Calculated properties

* eitelite Na2MgC2O6: r2SCANh C33 109 GPa, C44 25.8 GPa, C66 69.7 GPa
* EuB6 in Pm-3m, no. 221: vdW-DF2 unit-cell parameter a 4.189 angstrom; vs observed: a = 4.186 Å (CaB6 type, 300 K)
* Cu3Bi6S10I in Pnma, no. 62: rVV10 mean atomic volume 25 Å^3/atom; vs observed: volume = 23.98 Å³/atom (296 K, diffraction)
* rocksalt YbP: BLYP unit-cell parameter a 5.732 angstrom; vs observed: a = 5.551 Å (diffraction)
* pyrite-type NiS2 in Pa-3: BLYP bulk modulus K 74 GPa; vs observed: bulk modulus = 109 GPa (vaesite, isothermal, linear P-V fit to 4 GPa, static compression)
* alpha-W2ZrO8: rVV10 formation energy from the elements -2.6 eV per atom
* Ni3P in I-4, no. 82: r2SCAN+D3 C33 313 GPa, C44 73.1 GPa, C66 87.3 GPa
* tenorite (CuO): vdW-DF2 μ_spin(Cu) 0.00 μB; vs observed: ordered moment = 0.65 μB (for Cu)